Simulation summary

GGA-PBE predicts that MoS4V (P21/c) (under 5 GPa pressure) has an atomic volume of 16.5 A^3/atom.

GGA-PBE gives C2Na2Pd (P-3m1) ((0001) in-plane biaxial strain of -1%) an average electron effective mass of 0.23 mₑ.

LDA predicts that Al2AsIn4N4P (Cm) (+3% strain applied along the [010] axis) has a strain energy of 5.865 meV per atom and a tension-positive uniaxial stress of 3.803 GPa.

GGA-PBEsol predicts that hexagonal La2O2S (P-3m1) (+2.4% uniaxial strain along [0001]) has an atomic volume of 19.4 A^3/atom. In the lab, unstrained La2O2S (P-3m1) shows a volume of 19.70 Å³/atom (diffraction).

PBE+D3(BJ) predicts that Au2Cl3 (R-3c) (remark: doubtful: it includes the strain energy of another functional's geometry) has a formation energy per atom of -0.06 eV per atom.

EAM (force field) gives L12 PtNi3 (Pm-3m) (remark: without LO-TO splitting) a highest-frequency Γ mode without LO–TO splitting of 287 1/cm.

r²SCAN gives HfO6Sr2Zr (P21/c) ((001) in-plane biaxial strain of +1.6%) a strain energy of 6.444 meV per atom and a ⟨σ_∥⟩ (tension positive) of 4.789 GPa.

GGA-PBE gives FeMnNi6 (P4/mmm) ((110) in-plane biaxial strain of +3.6%) a net spin moment of 1.27 Bohr magnetons per atom.

MACE-MPA-0 (machine-learned potential) gives Pb2ZrHfO6 (I4mm) (remark: without LO-TO splitting) a highest-frequency Γ mode without LO–TO splitting of 767 1/cm.

PET-OMat-S (machine-learned potential) predicts that N2NiSn (P3m1) (remark: without LO-TO splitting) has a highest-frequency Γ mode without LO–TO splitting of 522 1/cm.

r2SCAN+D3(BJ) predicts that InPS2Te2 (C2) ((001) in-plane biaxial strain of -3%, no out-of-plane cell relaxation) (remark: doubtful) has a directionally averaged hole effective mass (harmonic mean) of 0.325 mₑ.

MACE-MPA-0 (machine-learned potential) gives InPd2Sb (Pmma) a formation energy per atom of -0.47 eV per atom.

vdW-DF2 predicts that AuBi4Co (C2/m) has a DOS within ~0.2 eV of E_F of 0.764 states/eV per atom.

PBE+U gives Dy10Eu3Fe4Mg7 (R3m) an a of 9.528 Å and a lattice constant c of 24.39 Å.

LDA predicts that InCuNiSn (F-43m) (on the lattice of AuCuNiSn) has a net spin moment of 0.00 Bohr magnetons per atom.

GGA-PBE gives CuSn (P4/mmm) a DOS within ~0.2 eV of E_F of 0.385 states/eV per atom.

HSE06@PBE gives Ba3SrO4 (Pm-3m) (+4.5% uniaxial strain along [001], other dimensions held) a calculated band gap of 3.63 eV.

GGA-PBE gives FeSi-type cobalt monosilicide (+2% strain applied along the [001] axis) a strain energy of 3.532 meV per atom and a tension-positive uniaxial stress of 5.171 GPa.

GGA-PBE gives In3P2Sb (C2221) an energy relative to the I-4m2 ordering of -9.078 meV per atom.

GGA-PBEsol predicts that TiN (P63/mmc) (on the lattice of ZrN) has a DOS within ~0.2 eV of E_F of 0.481 states/eV per atom, a C11 of 138.9 GPa, a C12 of 142.3 GPa, a C13 of -30.41 GPa, a C33 of 342.6 GPa and a C44 of -5.29 GPa.

HSE06+D3(BJ) predicts that praseodymium oxyselenide (Pr2O2Se) (P-3m1) has a net spin moment of 0.80 Bohr magnetons per atom.

GGA-PBEsol predicts that BrPSbTl (R3m) ((0001) in-plane biaxial strain of +1.6%) has an a of 4.036 Å, a lattice constant c of 23.59 Å, a density of 6.541 g/cc, an average nearest-neighbor distance of 2.895 Å, a minimum first-shell coordination distance d_min of Tl of 3.108 Å and a first-shell Tl bond distance (max.) of 3.161 Å.

r²SCAN predicts that SnGe (F-43m) (remark: without LO-TO splitting) has a highest-frequency Γ mode without LO–TO splitting of 238 1/cm.

MACE-MPA-0 (machine-learned potential) gives NbSnO4 (P2/c) a bulk modulus of 124 GPa.